DFT results

optB86b-vdW predicts that laitakarite (Bi₄Se₃) (#166) has an atomic volume of 30.5 A^3/atom. As measured, it has a volume of 30.08 Å³/atom (diffraction). r²SCAN predicts that tetragonal Mg₃RuSc₂ (#123) has an atomic volume of 21.0 A^3/atom. r²SCAN predicts that orthorhombic CaGaIn₇ (#42) has an atomic volume of 25.4 A^3/atom. r2SCAN+rVV10 gives orthorhombic Cl₃Cs (#62) an atomic volume of 32.6 A^3/atom. HSE06 gives KLiTe (P4/nmm) an atomic volume of 30.0 A^3/atom. In experiments on KLiTe (P4/nmm), the volume is 30.12 Å³/atom (diffraction). r²SCAN gives monoclinic BK₂O₅V (#6) an atomic volume of 13.4 A^3/atom. r²SCAN gives ZnIn2I4 (P21) an atomic volume of 40.5 A^3/atom. r²SCAN gives trigonal MoO₃ (#159) an atomic volume of 15.2 A^3/atom. Experiment gives MoO3 (Pnma) a volume of 12.68 Å³/atom (diffraction).